Computed values

crystal	space group	theory	formation energy [eV per atom]	observed
KTP-type RbTiO(AsO4)	-	r²SCAN	-2.35	-
LiGaS2	Pna21	optB88-vdW	-1.12	-
CsLu7Se11	Cmce	optB88-vdW	-1.87	-
K3B6O10Br	R3m	rev-vdW-DF2	-2.47	-
alpha-ThSi2-type LaSi2	I41/amd	r2SCAN+D3	-0.73	formation enthalpy = -0.633 eV/atom (298 K)
Pb2NbO2(SeO3)2Cl	P21	HSE06	-1.45	-
B2 ErAu	-	AM05	-0.87	-
L12 PdAu3	-	SCAN	-0.09	PdAu3 (alloy, Fm-3m): formation enthalpy = -32 kJ/mol (298 K, direct reaction calorimetry)
CrBr3	R-3	vdW-DF2	-0.87	formation enthalpy = -433 kJ/mol (298 K)
natisite-type Li2TiGeO5	-	revPBE	-2.20	-
ThCr2Si2-type LaPd2As2	-	HSE06	-1.09	-
La5Si3	I4/mcm	revPBE+D3	-0.66	-